DFT-r2SCAN run on Mg4Zn3O7 (space group #166) finished: cell volume per atom = 9.5 A^3/atom
DFT-PBEsol run on Mg4Cd3Se5Te2 (space group #160) finished: cell volume per atom = 22.7 A^3/atom
optPBE-vdW run on SrNiGa6 (space group #123) finished: cell volume per atom = 19.3 A^3/atom
r²SCAN+rVV10 run on C10H8N2S2 (space group P21/c), at 3 GPa finished: cell volume per atom = 9.1 A^3/atom; vs experiment: C10H8N2S2 (P21/c) at ambient pressure: volume 10.94 Å³/atom (153 K, diffraction)
DFT-PBEsol run on B5N2PAs2 (space group #160) finished: cell volume per atom = 10.1 A^3/atom
DFT-PBEsol run on V2PdSi2 (space group #127) finished: cell volume per atom = 13.3 A^3/atom
DFT-PBEsol run on Ti3GeN2 (space group #194), -2.25% equibiaxial strain in (11-20) finished: cell volume per atom = 11.1 A^3/atom
DFT-r2SCAN run on hexagonal SrNiO3 (space group #194), +0.8% equibiaxial strain in (11-20) finished: cell volume per atom = 12.0 A^3/atom
DFT-r2SCAN run on Pb2Zn2SeTe3 (space group P-4m2) finished: cell volume per atom = 34.7 A^3/atom
vdW-DF2 run on V12Ga2SiGe (space group Fm-3) finished: cell volume per atom = 14.2 A^3/atom
DFT-PBEsol run on Sb2CrO2S3 (space group #139), ferromagnetic (001) sheets with alternating magnetization finished: cell volume per atom = 15.6 A^3/atom
rev-vdW-DF2 run on NaSnBr3 (space group #1), Cm ordering, 57% unlike pairs finished: cell volume per atom = 32.0 A^3/atom
DFT-PBEsol run on Ag3HfF7 (space group #8), ε_[100] = +2.4%, uniaxial finished: cell volume per atom = 14.4 A^3/atom
PET-MAD-S 1.6 (machine-learned potential) run on BaZnCd6 (space group #123) finished: cell volume per atom = 25.6 A^3/atom
DFT (LDA) run on Ti3S4SeTe (space group #156), external pressure of 4 GPa finished: cell volume per atom = 17.8 A^3/atom
vdW-DF run on BaRhO6I (space group #149) finished: cell volume per atom = 16.9 A^3/atom
DFT-r2SCAN run on NbMoSi2C4 (space group #156) finished: cell volume per atom = 12.0 A^3/atom
r²SCAN+rVV10 run on C8H12Cl4N4O2V2 (space group #2) finished: cell volume per atom = 12.6 A^3/atom; vs experiment: volume 13.76 Å³/atom (120 K, diffraction)
MACE-MPA-0 (machine-learned potential) run on Y3Co7Ru2 (space group #166) finished: cell volume per atom = 15.1 A^3/atom
HSE12s run on ordered Ta0.5Nb0.5Zn3 (space group #123) finished: cell volume per atom = 15.2 A^3/atom
DFT-HSE06 run on Pb4Cd2TeSSe4 (space group #5), +1.6% equibiaxial strain in (100) finished: cell volume per atom = 28.3 A^3/atom
DFT-PBEsol run on SrPbH6 (space group #148) finished: cell volume per atom = 11.4 A^3/atom
r²SCAN+D3(BJ) run on C2H2N6O4 (space group #14), external pressure of 3 GPa finished: cell volume per atom = 9.6 A^3/atom; vs experiment: C2H2N6O4 (P21/c) at ambient pressure: volume 11.47 Å³/atom (293 K, diffraction)
DFT-r2SCAN run on Mo6Co7 μ phase (remark: doubtful) finished: cell volume per atom = 12.8 A^3/atom; vs experiment: volume 12.90 Å³/atom (diffraction)
DFT-PBEsol run on CoCuO3 (space group #12) finished: cell volume per atom = 9.5 A^3/atom
mBEEF run on ScPd8 (space group #139) finished: cell volume per atom = 15.1 A^3/atom
PET-OMAD-S (machine-learned potential) run on Au4Pb (space group #87) finished: cell volume per atom = 19.3 A^3/atom
MACE-MPA-0 (machine-learned potential) run on TlLuTe2 (space group P63/mmc) finished: cell volume per atom = 34.6 A^3/atom
DFT-r2SCAN run on Zn3Sn3Se5Te (space group #12) finished: cell volume per atom = 23.9 A^3/atom
DFT-PBEsol run on La2Ni2SnSiP2 (space group #99) finished: cell volume per atom = 20.1 A^3/atom
MACE-MPA-0 (machine-learned potential) run on Ca3MgS4 (space group Cmmm) finished: cell volume per atom = 22.0 A^3/atom
PET-MAD-S 1.6 (machine-learned potential) run on In4NPAs2 (space group #156) finished: cell volume per atom = 24.2 A^3/atom